First-principles data

According to DFT (LDA), a neutral aluminum antisite on the gallium site (Al_Ga) (next to 4 N) in Ga₂Al₄N₅As (Cm) (24-atom cell, μ_i = μ_i(pure element)) (remark: doubtful: it includes the strain energy of another functional's geometry) has a defect formation energy of -1.70 eV.
According to DFT-PBEsol, Mg₃Y₃Cu₂Ga (P-62m) has an elastic constant C44 of 49.45 GPa, a Poisson's ratio (Hill average) of 0.314, a longitudinal speed of sound in a polycrystal of 4.622 km/s, a transverse speed of sound in a polycrystal of 2.407 km/s and an elastic Debye temperature of 289.6 K.
According to DFT-PBEsol, a substitutional cadmium impurity at the thallium site (Cd_Tl) (site 1 of 2) in ScTl₂SbTe₄ (P2/m) (1-in-8 replacement) has a substitution energy of 0.54 eV.
According to optPBE-vdW, a neutral platinum monovacancy (V_Pt) in MgSc₂Pt₂ (P4/mbm) (30-atom cell, μ_i = μ_i(pure element)) (remark: doubtful: it includes the strain energy of another functional's geometry) has a defect formation energy of 2.45 eV.
At the DFT-r2SCAN level, Ti₂AlC MAX phase (P6₃/mmc) shows a density of states within about 0.4 eV of the Fermi level of 0.360 states/eV per atom.
According to PBEsol+DMFT, V substituting for Ta in Cs2TaClBr5 (I4mm) (1 in 4) has a largest lasting moment of a d shell in the paramagnet of 3.077 μB and a largest instantaneous moment of a d shell of 3.216 μB.
According to evGW@r²SCAN, InGa₇AsP₇ (Pm) (far configuration) has a calculated widest gap near the Fermi level of 1.981 eV and a calculated gap between filled and empty levels of 1.981 eV.
According to DFT-PBEsol, the CoWP₂(11-20) surface (P6₃/mmc) (6.5 Å thick layer) has a work function of 5.04 eV.
According to HISS, the CrPdP(10-10) surface (P-62m) (21.9 Å thick layer) has a net moment of 1.09 μB per atom.
At the EAM (force field) level, Ni3Pd2Ag3 (C2) shows a shear modulus (Hill average) of 39.93 GPa, a Young's modulus (Hill average) of 109.7 GPa, a highest zone-centre vibration of the computed cell of 222.6 cm⁻¹, an energy of mixing from Pd5Ag3 and Ni5Ag3 in the Fmmm structure of 4.649 meV/atom, a Poisson's ratio (Hill average) of 0.374 and a longitudinal speed of sound in a polycrystal of 4.409 km/s.
According to DFT-PBEsol, a substitutional selenium impurity at the tellurium site (Se_Te) (next to 4 Cd) in BeCd₄Te₅ (I-4) (1-in-20 replacement) has a substitution energy of -0.38 eV.
Experiment gives undoped KTaO3 (Pm-3m) a band gap of 3.6 eV (powder, diffuse reflectance absorption spectroscopy). At the evGW@r²SCAN level, a substitutional sulfur impurity at the oxygen site (S_O) in cubic perovskite potassium tantalum oxide (1-in-24 replacement) shows a calculated widest gap near the Fermi level of 3.522 eV and a calculated gap between filled and empty levels of 3.522 eV.
According to PET-MAD-S 1.6+D3(BJ) (machine-learned potential), MgCd₃S₂Te₂ (Cm) has a volume of 28.7 Å³ per atom.
At the WC level, BaSr₂Mg₃O₆ (C2) shows a hole mass (harmonic mean over directions) of 2.774 m_e and an energy of mixing from BaMgO2 and SrMgO2 in the P3121 structure of 2.889 meV/atom.
According to DFT-HSE06, the Hg₄ZnS₅(100) surface (I-4m2) (4.1 Å thick layer) has a calculated band gap of 2.23 eV.
According to DFT (LDA), the (10-10) surface of TiNi2Si6 (P-3m1) (12.8 Å film) has a work function of 5.00 eV.